Relaxed structures from a DFT study of As on Mg's site in MgO (Fm-3m); neutral

They can include metastable forms, forms that only their symmetry keeps from distorting, and reference structures, such as a clean host or a free molecule. Many lattices were held, and may come from another functional.

A supercell with the defect (1 As, 31 Mg and 32 O atoms, net moment 1 μB), relaxed in r2SCAN:
64
Lattice="0 8.3859 0 -8.3859 0 0 0 0 8.3859" pbc="T T T"
Mg -6.258 2.089 0
O -4.193 2.141 0
Mg -2.128 2.089 0
O 0 2.164 0
O -6.294 4.192 0
Mg -4.193 4.192 0
O -2.092 4.191 0
Mg 0 4.191 0
O -4.193 6.242 0
O -0.001 6.219 0
Mg -6.258 6.295 0
Mg -2.128 6.295 0
Mg -4.193 8.384 0
O -2.346 8.384 0
As 0 8.384 0.001
O -6.299 2.092 2.094
Mg -4.193 2.095 2.097
O -2.087 2.092 2.094
Mg 0 2.118 2.119
Mg -6.285 4.192 2.093
O -4.193 4.192 2.105
Mg -2.101 4.191 2.093
O 0 4.191 2.102
O -6.299 6.291 2.094
Mg -4.193 6.288 2.097
O -2.087 6.291 2.094
Mg 0 6.265 2.119
Mg -6.258 8.385 2.09
O -4.193 8.384 2.143
Mg -2.128 8.384 2.09
O 0 8.384 2.166
Mg -6.285 2.092 4.193
O -4.193 2.104 4.193
Mg -2.101 2.092 4.193
O 0 2.101 4.193
O -6.292 4.192 4.193
Mg -4.193 4.191 4.193
O -2.094 4.191 4.193
Mg 0 4.191 4.193
Mg -6.285 6.291 4.193
O -4.193 6.279 4.193
Mg -2.101 6.291 4.193
O 0 6.282 4.193
O -6.294 8.384 4.193
Mg -4.193 8.384 4.193
O -2.092 8.384 4.193
Mg 0 8.384 4.193
O -4.193 8.384 6.243
O 0 8.385 6.221
O -6.299 2.093 6.292
Mg -4.193 2.095 6.289
O -2.087 2.093 6.292
Mg 0 2.118 6.267
Mg -6.285 4.192 6.293
O -4.193 4.192 6.281
Mg -2.101 4.192 6.293
O 0 4.191 6.284
O -6.299 6.291 6.292
Mg -4.193 6.288 6.289
O -2.087 6.291 6.292
Mg 0 6.266 6.267
Mg -6.258 8.385 6.296
Mg -2.128 8.385 6.296
O -6.039 -0.001 8.385

A supercell with the defect (1 As, 107 Mg and 108 O atoms, net moment 1 μB), relaxed in r2SCAN:
216
Lattice="0 12.5789 0 -12.5789 0 0 0 0 12.5789" pbc="T T T"
O -10.167 0 0
Mg -8.267 0 0
O -6.289 0 0
Mg -4.312 0 0
O -2.411 0 0
As 0 0 0
Mg -10.431 2.077 0
O -8.344 2.129 0
Mg -6.289 2.129 0
O -4.235 2.129 0
Mg -2.148 2.077 0
O 0 2.164 0
O -10.477 4.193 0
Mg -8.379 4.201 0
O -6.289 4.213 0
Mg -4.2 4.201 0
O -2.102 4.193 0
Mg 0 4.22 0
Mg -10.475 6.289 0
O -8.386 6.289 0
Mg -6.289 6.289 0
O -4.193 6.289 0
Mg -2.104 6.289 0
O 0 6.289 0
O -10.477 8.385 0
Mg -8.379 8.377 0
O -6.289 8.365 0
Mg -4.2 8.377 0
O -2.102 8.385 0
Mg 0 8.358 0
O -8.344 10.449 0
Mg -6.289 10.449 0
O -4.235 10.449 0
O 0 10.413 0
Mg -10.431 10.501 0
Mg -2.148 10.501 0
Mg -10.431 0 2.077
O -8.344 0 2.129
Mg -6.289 0 2.129
O -4.235 0 2.129
Mg -2.148 0 2.077
O -10.482 2.09 2.091
Mg -8.372 2.099 2.099
O -6.289 2.105 2.106
Mg -4.207 2.099 2.099
O -2.097 2.09 2.091
Mg 0 2.116 2.116
Mg -10.478 4.193 2.094
O -8.386 4.197 2.101
Mg -6.289 4.199 2.102
O -4.193 4.197 2.101
Mg -2.101 4.193 2.094
O 0 4.196 2.099
O -10.484 6.289 2.096
Mg -8.385 6.289 2.1
O -6.289 6.289 2.102
Mg -4.193 6.289 2.1
O -2.095 6.289 2.096
Mg 0 6.289 2.103
Mg -10.478 8.385 2.094
O -8.386 8.381 2.101
Mg -6.289 8.379 2.101
O -4.193 8.381 2.101
Mg -2.101 8.385 2.093
O 0 8.382 2.099
O -10.482 10.488 2.091
Mg -8.372 10.479 2.099
O -6.289 10.473 2.106
Mg -4.207 10.479 2.099
O -2.097 10.488 2.091
Mg 0 10.462 2.116
O 0 0 2.165
O -10.477 0 4.194
Mg -8.379 0 4.202
O -6.289 0 4.214
Mg -4.2 0 4.202
O -2.102 0 4.194
Mg 0 0 4.221
Mg -10.478 2.093 4.193
O -8.386 2.101 4.197
Mg -6.289 2.101 4.2
O -4.193 2.101 4.197
Mg -2.101 2.093 4.193
O 0 2.099 4.196
O -10.484 4.191 4.192
Mg -8.386 4.194 4.195
O -6.289 4.196 4.197
Mg -4.192 4.194 4.195
O -2.095 4.191 4.192
Mg 0 4.196 4.197
Mg -10.482 6.289 4.193
O -8.388 6.289 4.195
Mg -6.289 6.289 4.196
O -4.191 6.289 4.195
Mg -2.097 6.289 4.193
O 0 6.289 4.195
O -10.484 8.387 4.192
Mg -8.386 8.384 4.195
O -6.289 8.382 4.197
Mg -4.192 8.384 4.195
O -2.095 8.387 4.192
Mg 0 8.382 4.197
Mg -10.478 10.485 4.193
O -8.386 10.477 4.197
Mg -6.289 10.477 4.199
O -4.193 10.477 4.197
Mg -2.101 10.485 4.193
O 0 10.479 4.196
Mg -10.475 0 6.289
O -8.386 0 6.289
Mg -6.289 0 6.289
O -4.193 0 6.289
Mg -2.104 0 6.289
O 0 0 6.289
O -10.484 2.096 6.289
Mg -8.385 2.099 6.29
O -6.289 2.101 6.29
Mg -4.193 2.099 6.29
O -2.095 2.096 6.289
Mg 0 2.103 6.29
Mg -10.482 4.193 6.289
O -8.388 4.195 6.289
Mg -6.289 4.196 6.29
O -4.191 4.195 6.289
Mg -2.097 4.193 6.289
O 0 4.194 6.289
O -10.484 6.289 6.289
Mg -8.387 6.289 6.289
O -6.289 6.289 6.289
Mg -4.192 6.289 6.289
O -2.095 6.289 6.289
Mg 0 6.289 6.289
Mg -10.482 8.385 6.289
O -8.388 8.383 6.289
Mg -6.289 8.382 6.289
O -4.191 8.383 6.289
Mg -2.097 8.385 6.289
O 0 8.384 6.289
O -10.484 10.482 6.289
Mg -8.386 10.479 6.289
O -6.29 10.477 6.289
Mg -4.193 10.478 6.289
O -2.095 10.482 6.289
Mg 0 10.475 6.289
O -10.477 0 8.385
Mg -8.379 -0.001 8.377
O -6.29 -0.001 8.365
Mg -4.2 -0.001 8.377
O -2.102 0 8.385
Mg 0 -0.001 8.358
Mg -10.478 2.093 8.386
O -8.386 2.101 8.382
Mg -6.289 2.101 8.38
O -4.193 2.101 8.382
Mg -2.101 2.093 8.386
O 0 2.099 8.383
O -10.484 4.191 8.387
Mg -8.386 4.194 8.384
O -6.289 4.196 8.382
Mg -4.192 4.194 8.384
O -2.095 4.191 8.387
Mg 0 4.196 8.382
Mg -10.482 6.289 8.386
O -8.388 6.289 8.384
Mg -6.289 6.289 8.383
O -4.191 6.289 8.384
Mg -2.097 6.289 8.386
O 0 6.289 8.384
O -10.484 8.387 8.387
Mg -8.387 8.384 8.384
O -6.29 8.382 8.382
Mg -4.192 8.384 8.384
O -2.095 8.387 8.387
Mg 0 8.382 8.382
Mg -10.478 10.485 8.386
O -8.386 10.477 8.382
Mg -6.29 10.477 8.379
O -4.193 10.477 8.382
Mg -2.101 10.485 8.386
O 0 10.479 8.383
O -8.344 0 10.45
Mg -6.29 -0.001 10.45
O -4.235 0 10.45
O -0.001 0 10.414
Mg -10.431 0 10.502
Mg -2.148 0 10.501
O -10.482 2.09 10.488
Mg -8.372 2.099 10.48
O -6.289 2.105 10.473
Mg -4.207 2.099 10.479
O -2.098 2.09 10.488
Mg 0 2.116 10.462
Mg -10.478 4.193 10.485
O -8.386 4.197 10.478
Mg -6.289 4.199 10.478
O -4.193 4.197 10.478
Mg -2.101 4.193 10.485
O 0 4.196 10.48
O -10.484 6.289 10.482
Mg -8.385 6.289 10.479
O -6.289 6.289 10.477
Mg -4.193 6.289 10.479
O -2.095 6.289 10.482
Mg 0 6.289 10.476
Mg -10.478 8.385 10.485
O -8.386 8.381 10.477
Mg -6.289 8.379 10.477
O -4.193 8.381 10.477
Mg -2.101 8.385 10.485
O 0 8.382 10.48
O -10.482 10.488 10.488
Mg -8.372 10.479 10.479
O -6.29 10.473 10.473
Mg -4.207 10.479 10.479
O -2.097 10.488 10.488
Mg 0 10.462 10.463

A supercell with the defect (1 As, 31 Mg and 32 O atoms, net moment 1 μB), relaxed in HSE06 with r2SCAN's correction to the forces for the k-mesh:
64
Lattice="0 8.3936 0 -8.3936 0 0 0 0 8.3936" pbc="T T T"
Mg -6.261 2.092 0
O -4.196 2.146 0
Mg -2.13 2.091 0
O -8.392 2.156 0
O -6.3 4.196 0
Mg -4.197 4.195 0
O -2.094 4.195 0
Mg 0 4.195 0
O -4.197 6.245 0
O -0.002 6.234 0
Mg -6.263 6.3 0
Mg -2.132 6.299 0
Mg -4.197 8.392 0
O -2.346 8.39 0.002
As 0 8.392 0.001
O -6.304 2.095 2.096
Mg -4.197 2.098 2.099
O -2.089 2.095 2.096
Mg 0 2.119 2.121
Mg -6.291 4.196 2.095
O -4.197 4.195 2.107
Mg -2.103 4.195 2.096
O 0 4.195 2.104
O -6.305 6.297 2.096
Mg -4.197 6.293 2.099
O -2.09 6.295 2.097
Mg -0.001 6.271 2.121
Mg -6.263 8.393 2.092
O -4.197 8.392 2.147
Mg -2.132 8.392 2.094
O -0.002 8.392 2.158
Mg -6.291 2.094 4.197
O -4.197 2.106 4.197
Mg -2.103 2.094 4.197
O 0 2.102 4.197
O -6.298 4.196 4.197
Mg -4.197 4.195 4.197
O -2.095 4.195 4.197
Mg 0 4.195 4.197
Mg -6.291 6.297 4.197
O -4.197 6.285 4.197
Mg -2.103 6.297 4.197
O 0 6.288 4.197
O -6.3 8.392 4.196
Mg -4.197 8.392 4.197
O -2.094 8.392 4.197
Mg 0 8.392 4.197
O -8.392 8.392 6.236
O -4.196 8.392 6.246
O -6.304 2.095 6.297
Mg -4.196 2.098 6.294
O -2.089 2.094 6.298
Mg 0 2.119 6.273
Mg -6.291 4.196 6.298
O -4.197 4.195 6.286
Mg -2.103 4.195 6.298
O 0 4.195 6.29
O -6.304 6.296 6.297
Mg -4.197 6.293 6.294
O -2.089 6.296 6.297
Mg 0 6.271 6.273
Mg -6.261 8.393 6.3
Mg -2.13 8.392 6.301
O -6.047 0.001 8.391

A supercell with the defect (1 As, 31 Mg and 32 O atoms, net moment 1 μB), relaxed in PBEsol with r2SCAN's correction to the forces for the k-mesh:
64
Lattice="0 8.4158 0 -8.4158 0 0 0 0 8.4158" pbc="T T T"
O -6.071 0 0
Mg -4.208 0 0
O -2.345 0 0
As 0 0 0
Mg -6.282 2.098 0
Mg -2.134 2.098 0
O -4.208 2.15 0
O 0 2.169 0
O -6.317 4.208 0
Mg -4.208 4.208 0
O -2.099 4.208 0
Mg 0 4.208 0
O 0 6.247 0
Mg -6.282 6.317 0
O -4.208 6.265 0
Mg -2.134 6.317 0
Mg -6.282 0 2.098
Mg -2.134 0 2.098
O -6.321 2.102 2.102
Mg -4.208 2.104 2.104
O -2.094 2.102 2.102
Mg 0 2.125 2.125
Mg -6.307 4.208 2.101
O -4.208 4.208 2.112
Mg -2.108 4.208 2.101
O 0 4.208 2.109
O -6.321 6.314 2.102
Mg -4.208 6.311 2.104
O -2.094 6.314 2.102
Mg 0 6.29 2.125
O -4.208 0 2.15
O 0 0 2.169
O -6.317 0 4.208
Mg -4.208 0 4.208
O -2.099 0 4.208
Mg 0 0 4.208
Mg -6.307 2.101 4.208
O -4.208 2.112 4.208
Mg -2.108 2.101 4.208
O 0 2.109 4.208
O -6.315 4.208 4.208
Mg -4.208 4.208 4.208
O -2.101 4.208 4.208
Mg 0 4.208 4.208
Mg -6.307 6.315 4.208
O -4.208 6.304 4.208
Mg -2.108 6.315 4.208
O 0 6.307 4.208
O 0 0 6.247
Mg -6.282 0 6.317
O -4.208 0 6.265
Mg -2.134 0 6.317
O -6.321 2.102 6.314
Mg -4.208 2.104 6.311
O -2.094 2.102 6.314
Mg 0 2.125 6.29
Mg -6.307 4.208 6.315
O -4.208 4.208 6.304
Mg -2.108 4.208 6.315
O 0 4.208 6.307
O -6.321 6.314 6.314
Mg -4.208 6.311 6.311
O -2.094 6.314 6.314
Mg 0 6.29 6.29
